- RuWO4 in I41md: HISS volume per atom 10.8 Å^3/atom
- Ga3BNAs3 in Pmm2: r2SCAN+SOC volume per atom 17.2 Å^3/atom
- ordered Mg0.5Hg0.5PbTe2 in Pm: BLYP (remark: doubtful) average electron effective mass 0.17 m_0
- MgCd2Zn2O5 in R3m: DFT (PBEsol) C33 217.4 GPa, C44 20.69 GPa, νH 0.390, polycrystalline longitudinal elastic wave velocity vl 5.220 km s⁻¹, shear sound speed (polycrystalline) 2.221 km s⁻¹, Debye temperature from elastic constants 314.8 K
- Cs2KRhH6 in Fm-3m: vdW-DF2 average electron effective mass 0.72 m_0
- NiAu4Ag in P4/mmm, +4.5% [100]/[001] shear strain: EAM (force field) minimum optical phonon frequency ω_min at the Γ point (imaginary modes negative) 42.40 1/cm
- YSeF in P63/mmc: RPA@r2SCAN enthalpy of formation -3.14 eV per atom
- NaKTe in F-43m: DFT (r2SCAN) volume per atom 39.3 Å^3/atom [observed: NaKTe (Pnma): volume = 33.78 Å³/atom (diffraction)]
- AuIn2Sn2Sb in R-3m: hybrid DFT (HSE06) average DOS within approximately ±0.2 eV of the Fermi level 0.359 states/eV per atom
- Cu2HgGeS2Te2 in Fmm2, +1.6% biaxial strain in (010), no Poisson relaxation: hybrid DFT (HSE06) (remark: doubtful) theoretical smallest direct gap 0.629 eV
- TaCuGe in P63/mmc, same cell size and shape as ZrCuGe: AM05 average DOS within approximately ±0.2 eV of the Fermi level 0.429 states/eV per atom
- Mn2SiSe4 in Cmmm: r2SCAN+rVV10 volume per atom 21.1 Å^3/atom
- SrTiN2 in P4/nmm: DFT (r2SCAN) volume per atom 14.6 Å^3/atom
- Hf3GeO8 in C2/m: DFT (r2SCAN) (remark: doubtful: two programs disagree under PBEsol) enthalpy of formation -3.22 eV per atom
- H2InBr5 in P1: M11 theoretical energy band gap 8.85 eV
- LaNiO2 in P4/mmm, under biaxial strain of -0.8% in the (001) plane: DFT (PBEsol) volume per atom 12.5 Å^3/atom
- LiPdAu6 in I4/mmm: DFT (r2SCAN) average DOS within approximately ±0.2 eV of the Fermi level 0.301 states/eV per atom
- AsNO in Cc, same cell size and shape as PNO: DFT (r2SCAN) avg. NN distance rNN 1.728 Å, average distance from the As site to its 4 nearest neighbors 1.738 Å
- WC-type ruthenium monoboride, under biaxial strain of +2.4% in the (11-20) plane: HLE17 average DOS within approximately ±0.2 eV of the Fermi level 0.328 states/eV per atom, mean magnitude of the group velocity on the Fermi surface 5.942 10⁵ m/s
- Ag2CuSiTe4 in I-42m, uniaxial [001] strain of +3%: hybrid DFT (HSE06) theoretical energy band gap 0.00 eV
- SnGe3 in R3m, +0.5% biaxial strain in the (0001) plane: DFT (PBEsol) theoretical energy band gap 0.00 eV
- 2H-aluminum nitride, uniaxial [0001] strain of -1%: PET-OMat-S (machine-learned potential) minimum optical phonon frequency ω_min at the Γ point (imaginary modes negative) 234.1 1/cm, average lattice thermal conductivity at 300 K 285.6 W/mK, in-plane (⊥ c) lattice thermal conductivity at 300 K 292.1 W/mK, κL,c(300 K) 272.5 W/mK, direction-averaged lattice contribution to the thermal conductivity at 300 K with every element isotopically pure 285.9 W/mK [observed: unstrained AlN (P63mc): thermal conductivity = 170 W/(m K) (packaging ceramic); unstrained AlN (wurtzite, P63mc): thermal conductivity = 180 W/(m K) (ceramic)]
- HfRhPdSn in F-43m: r2SCAN-L volume per atom 17.4 Å^3/atom
- InAl4P4As in R3m, -1% uniaxial strain along [1-100]: DFT (PBEsol) ε(0) 11.2
- ordered Sc0.5Al0.5N in P4/mmm, under biaxial strain of -0.8% in the (001) plane: DFT (PBEsol) volume per atom 9.8 Å^3/atom
- rock-salt potassium fluoride, under biaxial strain of -0.8% in the (111) plane: DFT (r2SCAN) strain energy 0.599 meV per atom, mean biaxial stress (tension positive) -0.415 GPa
- CsAgCdTe2 in I-4m2: DFT (PBEsol) volume per atom 32.3 Å^3/atom
- In2Al2N3As in Pmm2: DFT (r2SCAN) (remark: without LO-TO splitting) highest Γ-point phonon frequency 613 1/cm
- FeAuNi in I4mm: BLYP average DOS within approximately ±0.2 eV of the Fermi level 1.152 states/eV per atom, mean magnitude of the group velocity on the Fermi surface 2.461 10⁵ m/s, spin polarisation of the electronic states near the Fermi level -74.53 %, maximum spin magnetic moment on a single atom 2.859 μB
- dicopper tin trisulfide in Imm2: DFT (PBEsol) maximum zone-centre vibrational frequency of the computational cell 345.0 1/cm
- ordered Cd2NBr0.5I0.5 in R-3m: r2SCAN+SOC volume per atom 19.7 Å^3/atom
- KBe4As3 in P4/mmm: DFT (PBEsol) (remark: doubtful) ε(0) 15.8